According to DFT-PBEsol, orthorhombic Al4 Ga1 N1 P4 (Imm2) has an electron effective mass of 0.19 electron masses. According to DFT-PBEsol, MgB2S4 (I4/m) has an electron effective mass of 0.60 electron masses. According to DFT-PBEsol, trigonal B2 Ba1 Be2 Cd1 F2 O6 (P-3) has an electron effective mass of 0.63 electron masses. At the AK13 level, GeAs2O7 (P63/m) (on the lattice of SiAs2O7) shows an electron effective mass of 0.60 electron masses. At the DFT-PBEsol level, monoclinic Co1 Cs2 F1 S1 Se1 (Cm) (remark: doubtful: it relaxed to a cell whose proportions differ from the given one's by over 8%) shows an electron effective mass of 0.80 electron masses. At the DFT-PBEsol level, tetragonal As2 Ba1 Cd1 Cs2 (I4mm) shows an electron effective mass of 0.15 electron masses. According to PBEsol+U, 3R-ScCuO$_{2}$ (under biaxial strain of +3% in the (0001) plane) has an electron effective mass of 0.80 electron masses. At the rVV10 level, monoclinic Cd1 I2 O2 Sr2 (C2/m) shows an electron effective mass of 0.31 electron masses. At the DFT (r2SCAN) level, rhombohedral Al1 B1 N2 (R3m) (at the lattice parameters of GaBN$_{2}$) shows an electron effective mass of 0.43 electron masses. According to rev-vdW-DF2, monoclinic ordered Sn$_{0.5}$Si$_{0.5}$S$_{0.5}$Se$_{1.5}$ (P2$_{1}$/m) (remark: doubtful) has an electron effective mass of 0.32 electron masses. According to hybrid DFT (HSE06), Ba2TlNbO6 (R-3) (+0.8% uniaxial strain along [0001]) has an electron effective mass of 0.35 electron masses. According to DFT-PBEsol, monoclinic ordered Be$_{2}$MgSe$_{0.5}$Te$_{2.5}$ (Cm) (at 3 GPa) (remark: doubtful) has an electron effective mass of 0.37 electron masses. According to PBEsol+D4, Cs2AuH5 (I4mm) (-2% biaxial strain in the (001) plane) has an electron effective mass of 0.67 electron masses. According to DFT (r2SCAN), tetragonal Ba5 Hf4 O13 (I4/mmm) (+2% axial strain along [001] at fixed cross-section) has an electron effective mass of 0.82 electron masses. According to PBEsol+U, orthorhombic Mo1 Nb2 O8 (Cmm2) (at the lattice parameters of V$_{2}$MoO$_{8}$) has an electron effective mass of 0.70 electron masses. At the DFT (r2SCAN) level, zinc-blende CdSe (F-43m) (+2.4% biaxial strain in the (110) plane, other dimensions held) shows an electron effective mass of 0.09 electron masses. Experimentally, CdSe (F-43m) has an electron mass of 0.119 m_e (film, doped, 10.5 nm, 4.2 K, cyclotron resonance). According to r2SCAN+D4, triclinic C$_{4}$H$_{6}$N$_{4}$O$_{3}$Se$_{2}$ (P-1) has an electron effective mass of 2.82 electron masses. At the DFT-PBEsol level, trigonal Be5 Cd3 S4 Se4 (P3m1) shows an electron effective mass of 0.21 electron masses. At the TM level, Mg4Nb2Se9 (P63/m) (remark: doubtful) shows an electron effective mass of 0.47 electron masses. At the vdW-DF-cx level, monoclinic Al1 Lu2 Nb1 O7 (Cm) (under biaxial strain of -0.8% in the (001) plane) (remark: doubtful) shows an electron effective mass of 2.52 electron masses. According to DFT (r2SCAN), LiBrI6 (R-3m) has an electron effective mass of 0.18 electron masses. At the DFT (LDA) level, rhombohedral Ga1 In1 Mg1 O4 (R3m) shows an electron effective mass of 0.24 electron masses. At the vdW-DF level, monoclinic C6 Cs1 Cu3 K2 (C2/m) shows an electron effective mass of 0.55 electron masses. At the r2SCAN+rVV10 level, monoclinic Al1 F1 N1 (C2/m) (at the lattice parameters of InNF) shows an electron effective mass of 0.57 electron masses. At the hybrid DFT (HSE06) level, Rb2GeClBr5 (I4mm) shows an electron effective mass of 0.44 electron masses. According to SCAN+rVV10, tetragonal Ga1 Li1 S4 Zn2 (I-42m) has an electron effective mass of 0.24 electron masses. At the hybrid DFT (HSE06) level, rhombohedral NaCl$_{3}$ (sodium trichloride) (R-3m) shows an electron effective mass of 0.74 electron masses. At the DFT (r2SCAN) level, orthorhombic KNbO$_{3}$ (potassium niobate) (Amm2) (+3% shear deformation between [001] and [100]) (remark: doubtful: the cells may differ in a second way, such as a distortion that only some of them made, so their differences needn't come from the stated change) shows an electron effective mass of 0.58 electron masses. At the LMBJ level, Rb2PdO2 (Immm) shows an electron effective mass of 2.31 electron masses. According to DFT (r2SCAN), Na3Ba3Sb2Bi (P-62m) has an electron effective mass of 0.24 electron masses. At the DFT-PBEsol level, Ca3MgO12 (C2) shows an electron effective mass of 1.89 electron masses. At the optB88-vdW level, PbZn3Se2Te2 (Pmm2) shows an electron effective mass of 0.26 electron masses.